DFT results

[r2SCAN+rVV10] Cs2HfO3 (Cmce, orthorhombic), (010)-oriented surface: VBM depth below vacuum = 3.79 eV
[r2SCAN+rVV10] K7BaSbTe3 (Immm, orthorhombic): net magnetization = 0.00 Bohr magnetons per atom
[r²SCAN] Ti3O (P-31c, trigonal): net magnetization = 0.00 Bohr magnetons per atom
[r²SCAN] Ca3Pd15Bi2 (P-6m2): bulk modulus B = 123 GPa
[r²SCAN] defect chalcopyrite CdAl2S4 (I-4), (110) surface: E_surf = 0.72 J m⁻²
[r²SCAN] LaNi2Si2O (I4/mmm): shear modulus = 62 GPa, Young's modulus = 164 GPa
[HSE06+D3] WS2 (P6_3/mmc, hexagonal): computed smallest direct band-gap energy Eg,dir = 2.40 eV, computed Eg (with SOC) = 1.24 eV, density = 8.19 g/cm^3, formation energy ΔEcp relative to the most competing phases = -911 meV per atom [observed: smallest direct gap = 2.0 eV (300 K, A exciton transition energy, exciton binding not added), band gap = 1.4 eV (layered van der Waals crystal, 300 K, ionic liquid-gated ambipolar transistor transfer curves), density = 7.5 g/cm³ (hexagonal, 298 K)]
[r²SCAN] TiV2Tc3 (P4/mmm): ΔHf = -0.49 eV per atom
[r2SCAN, with faces that a learned potential relaxed and DFT didn't] CaFe3Ga2 (P6/mmm, hexagonal): E_f (5 nm NP, from slabs relaxed by MLIP, not DFT) = 0.095 eV per atom
[r²SCAN] K3NaLa4O8 (Pmm2, orthorhombic): ΔHf = -2.85 eV per atom
[r²SCAN] Na3Sr2TaO6 (Fddd, orthorhombic): net magnetization = 0.00 Bohr magnetons per atom
[r2SCAN+rVV10] SrCaHf2O6 (Pmn2_1, orthorhombic), (010)-oriented surface: E_surf = 1.65 J m⁻²
[HSE] SrTh3CN3 (Pm-3m): computed E_gap = 0.00 eV
[r2SCAN+rVV10] Ba5Ti3O10(O2) (P4/nmm, tetragonal): area-averaged γ of the equilibrium crystal shape (ECS) = 0.77 J m⁻², largest {hkl} Wulff area fraction = 54 %, flatness of the equilibrium crystal shape = 2.05, elongation of the equilibrium crystal shape = 1, formation energy E_f of 5 nm NPs = -3.117 eV per atom
[r²SCAN] BaTiN2 (Cmce, orthorhombic): V/N = 17.8 Å³ per atom
[r²SCAN] Ba4Ir3Si20 (Pm-3n): density = 5.02 g/cm^3, formation energy ΔEcp relative to the most competing phases = 76 meV per atom, cohesive energy per atom = 4.89 eV per atom, Fermi-level density of states = 0.55 per eV per atom